CsLiTlBr₃ in P2₁/m, #11 by HSE06 -> calculated VBM–CBM gap 4.41 eV
PrBi₂O₄Cl in P4/mmm, #123 by r²SCAN -> elastic shear modulus 33.1 GPa, elastic modulus (E) 86.1 GPa, Poisson's ratio ν 0.30, mass per unit volume 7.72 g cm⁻³, inverse volume compressibility 65.4 GPa, universal anisotropy index A^U 2.9
LaEuRu4Si4 in P4/mmm by r²SCAN -> absorption cross section per particle volume (C_abs/V) for a small sphere immersed in water, 400 to 700 nm 17 μm²/μm³, absorption cross section per particle volume (C_abs/V) for a small sphere immersed in water, 700 to 1350 nm 7.8 μm²/μm³
Ba(AsF₆)₂ in P1, #1 by r2SCAN with spin–orbit coupling -> energy separation of the spin-split valence bands 3 meV, magnitude of the conduction-band spin splitting 0.00 meV
Aurivillius-phase BaBi₂Nb₂O₉ by GW (G0W0 from r2SCAN) -> calculated min. direct gap 3.31 eV, QP weight at the VBM 0.74, quasiparticle weight at the conduction band minimum 0.79, calculated E_gap with SO coupling 2.91 eV, calculated smallest direct gap including spin–orbit coupling (SOC) 3.26 eV; vs experiment: band gap 3.3 eV (powder, UV-visible absorption edge)
Pb₃V₂O₈ in P2₁/c, #14 by r²SCAN -> ratio of bulk to shear moduli (K/G) 2.15, longitudinal sound velocity 3.38 km/s, sound velocity vT (shear mode) 1.81 km/s, average acoustic velocity 2.02 km/s, ΘD 241 K, amorphous limit of the lattice thermal conductivity 0.63 W/(m K)
ScHfGa₃ in Cmcm, #63 by r²SCAN -> ρλ along the worst axis 28.8 ×10⁻¹⁶ Ω m²
Cu3SbS3 in P21/c by HSE06 -> calculated VBM–CBM gap 1.76 eV; vs experiment: Cu3SbS3 (I-43m): band gap 1.0 eV (approximate)
Sr2Ir3PtGa4 in P-4m2 by r²SCAN -> nearest-neighbour Ir–Ga distance 2.52 Å, nearest-neighbour Pt–Ga distance 2.52 Å, nearest-neighbour Sr–Ga distance 3.28 Å
ScIrPtZn in Pmmm, #47 by r²SCAN -> average Bader charge of Sc 1.65 e, average Bader charge of Ir -1.01 e, average Bader charge of Pt -1.06 e, average Bader charge of Zn 0.42 e
ScRhPdZn in F4̄3m, #216 by r²SCAN -> avg. Bader vol. (Sc) 9.6 Å³, avg. Bader vol. (Rh) 19.6 Å³, avg. Bader vol. (Pd) 18.8 Å³, avg. Bader vol. (Zn) 12.6 Å³
C₄H₄ClCuN₂S in P1̄, #2 by r2SCAN+rVV10 -> bandgap pressure coefficient αP -6.3 meV/GPa, calculated hydrostatic deformation potential of the gap (dE_g/dlnV) 0.11 eV, calculated V(∂Eg^dir/∂V) 0.27 eV, inverse volume compressibility 17.3 GPa
TiTaPt2 in P4/mmm by r²SCAN -> net spin moment 0.17 μB/atom
Ti6FeRu in I4/mmm by r²SCAN -> bulk modulus B 139 GPa
OsBr3Cl in Cc by r2SCAN+rVV10 -> avg. Bader vol. (Os) 15.1 Å³, avg. Bader vol. (Br) 30.1 Å³, avg. Bader vol. (Cl) 29.0 Å³
La4RhTe2Se in P2/m by r2SCAN+rVV10 -> elastic shear modulus 27.8 GPa, elastic modulus (E) 72.4 GPa, Poisson's ratio ν 0.30, mass per unit volume 6.69 g cm⁻³, inverse volume compressibility 60.4 GPa, universal anisotropy index A^U 0.71
Co₇Ir₃ in Amm2, #38 by r²SCAN -> plasma energy 4.73 eV, r.m.s. Fermi speed 3.36 ×10⁵ m/s, product of resistivity and mean free path 8.34 ×10⁻¹⁶ Ω m², minimum plasma energy ħω_p 4.16 eV, largest intraband plasma frequency 5.07 eV, resistivity × MFP along the best axis 7.46 ×10⁻¹⁶ Ω m²
Cr₂IrB₂ in Immm, #71 by r²SCAN -> interband part of Im ε(ω) at a photon energy of 0.5 eV 49, interband part of Im ε(ω) at a photon energy of 0.75 eV 35, interband part of Im ε(ω) at a photon energy of 1 eV 41, interband part of Im ε(ω) at a photon energy of 1.25 eV 30, interband part of Im ε(ω) at a photon energy of 1.5 eV 23, interband part of Im ε(ω) at a photon energy of 2 eV 24
MnCoAl2 in I4/mmm by r²SCAN -> volume scaling exponent of the magnetic moment 1.17, inverse volume compressibility 138 GPa
LaCoB₅O₁₀ in P2₁/c, #14 by r2SCAN+U -> bulk modulus B 160 GPa
SrNiPdBi2 in P21/m by r²SCAN -> absorption cross section per particle volume (C_abs/V) for a small sphere immersed in water, 400 to 700 nm 23 μm²/μm³, absorption cross section per particle volume (C_abs/V) for a small sphere immersed in water, 700 to 1350 nm 6.8 μm²/μm³
Mn₂RuTe₆ in P3̄1m, #162 by r2SCAN+rVV10 -> formation energy from the elements -0.31 eV/atom
Mn₁₃Si₂ in P1̄, #2 by r²SCAN -> avg. Bader vol. (Mn) 12.6 Å³, avg. Bader vol. (Si) 16.2 Å³
CsCl-type PuRu by r²SCAN -> interband part of Im ε(ω) at a photon energy of 0.5 eV 45, interband part of Im ε(ω) at a photon energy of 0.75 eV 40, interband part of Im ε(ω) at a photon energy of 1 eV 70, interband part of Im ε(ω) at a photon energy of 1.25 eV 48, interband part of Im ε(ω) at a photon energy of 1.5 eV 37, interband part of Im ε(ω) at a photon energy of 2 eV 21